Computed values

MACE-MPA-0 (machine-learned potential) run on ordered Mg0.25Cd0.125Zn0.625O (Cm) finished: incompressibility = 116 GPa
PW91+U run on As1 Ca1 I1 Zn1 (R3m) finished: calculated energy gap = 1.25 eV
MACE-MPA-0 (machine-learned potential) run on ordered Mg0.5Zn0.5O (R-3m), +2.4% uniaxial strain parallel to [0001] finished: E_strain = 4.542 meV atom⁻¹, σ (uniaxial, tension positive) = 6.150 GPa
PBE+D3(BJ) run on Mo1 S4 Ti1 (P-6m2) finished: a = 3.219 Å, unit-cell edge length c = 11.86 Å, crystallographic density Dx = 4.246 g/cm³, average nearest-neighbor distance = 2.410 Å
DFT-PBEsol run on shandite-type Ni3Pb2Se2 (R-3m), +1.5% biaxial strain parallel to (10-10), zero out-of-plane strain finished: DOS within ~0.2 eV of EF = 0.545 states/eV per atom, E_strain = 3.568 meV atom⁻¹, average in-plane normal stress (+ tensile, − compressive) = 2.148 GPa
DFT-PBE run on Hf3Ni2Si3 (Cmcm) finished: a = 3.840 Å, b lattice parameter = 9.858 Å, unit-cell edge length c = 12.91 Å; vs experiment: a = 3.831, b = 9.862, c = 13.003 Å (diffraction, on the paper's own axes)
DFT-r2SCAN run on Mg3 P4 Sb2 (P-43m) finished: atomic volume = 25.5 A^3/atom
DFT-PBEsol run on Nb3 O8 W1 (Immm), -1% uniaxial strain parallel to [010] finished: longest Nb–X distance (X = first-shell neighbor) = 2.077 Å, mean lateral strain ε_lat = 0.220 %
DFT-PBEsol run on Ga2 O3 (P3121) (remark: doubtful) finished: mh* (harmonic average over directions) = 1.808 m_0
SevenNet-0 (machine-learned potential) run on ordered Hf0.5Ti0.5MoSi2 (Pmm2) (remark: doubtful: it relaxed to a cell whose proportions differ from the given one's by over 8%) finished: enthalpy of formation = -0.47 eV/atom
DFT-r2SCAN run on c-BN finished: calculated energy gap = 5.00 eV; vs experiment: band gap 6.4 eV (zincblende, 300 K, indirect)
SevenNet-0 (machine-learned potential) run on Cu2 O5 Zn3 (R3m) (remark: without LO-TO splitting) finished: maximum zone-center phonon frequency (no LO-TO splitting) = 478 cm^-1
DFT-r2SCAN run on Bi1 Cl6 K2 Rb1 (Fm-3m) finished: calculated Eg (direct) = 4.443 eV
HSE06@PBE run on GeSi2N4 (Pm), +1.12% shear strain between [001] and [010] finished: calculated energy gap = 5.20 eV
DFT-r2SCAN run on Mo1 P1 (P-6m2), biaxial ε∥ = +1%, (10-10) plane finished: lowest zone-centre optic mode frequency (negative when imaginary) = 384.6 cm^-1
PBE+D3(BJ) run on TiMoS2Te2 (P-6m2), +1.5% biaxial strain in the (0001) plane, other dimensions held finished: DOS within ~0.2 eV of EF = 0.642 states/eV per atom, electron spin polarization in an energy window around EF = 35.26 %, maximum atom-resolved spin moment = 0.205 μ_B, E_strain = 4.430 meV atom⁻¹, average in-plane normal stress (+ tensile, − compressive) = 2.387 GPa